formula; space group; system; functional; result; observed
PtNi3SiGe3; Pm; -; DFT (PBEsol); "lattice parameter a 5.360 Å; lattice parameter b 3.475 Å; c lattice constant 5.840 Å; mass density 9.420 g/cm3; average nearest-neighbor distance 2.353 Å; conventional unit-cell parameter β 90.07 °"; -
Fe6GaAs (iron gallium arsenide); P-6m2; no spin; DFT (PBE); "lattice parameter a 5.071 Å; c lattice constant 4.018 Å; mass density 8.904 g/cm3; average nearest-neighbor distance 2.483 Å"; -
HfPtS2Te2; -; ultrathin sheet, +1% uniaxial strain in its plane, at right angles to a shortest lattice vector; DFT (PBEsol); "lattice parameter a 3.731 Å; lattice parameter b 6.184 Å; average nearest-neighbor distance 2.516 Å; vertical distance between the top and bottom atoms 3.304 Å; distance from tellurium to the furthest atom in its first coordination sphere 2.872 Å; in-plane transverse strain -0.082 %"; -
Ca2FeTl2O6 (calcium iron thallium oxide); Cmce; -; PBE+U; "lattice parameter a 5.391 Å; lattice parameter b 20.56 Å; c lattice constant 5.755 Å"; -
Mg2CdHg3O6 (magnesium cadmium mercury oxide); R3; +2% biaxial strain in the (0001) plane; DFT (PBEsol); "lattice parameter a 6.101 Å; c lattice constant 17.17 Å; mass density 7.732 g/cm3; average nearest-neighbor distance 2.081 Å; shortest center-to-vertex distance in the Cd coordination polyhedron 2.161 Å; distance from cadmium to the furthest atom in its first coordination sphere 2.249 Å"; -
ordered W0.5Mo0.5Se2; P-6m2; +3.6% biaxial strain in the (0001) plane; PBE+D3(BJ); "lattice parameter a 3.397 Å; c lattice constant 12.59 Å; mass density 7.863 g/cm3; average nearest-neighbor distance 2.557 Å; shortest center-to-vertex distance in the W coordination polyhedron 2.560 Å; distance from tungsten to the furthest atom in its first coordination sphere 2.560 Å"; -
Cr (elemental chromium); Im-3m; -; DFT (PBEsol); "lattice parameter a 2.811 Å; mass density 7.771 g/cm3; average nearest-neighbor distance 2.435 Å"; a = 2.88 Å, density 7.19 g/cm³ (at STP)
BiScO3 (bismuth scandium oxide); R3m; at 2.5 GPa; DFT (PBEsol); "lattice parameter a 5.776 Å; c lattice constant 7.306 Å; mass density 7.125 g/cm3; average nearest-neighbor distance 2.039 Å; average distance from the Sc site to its 6 nearest neighbors 2.090 Å"; -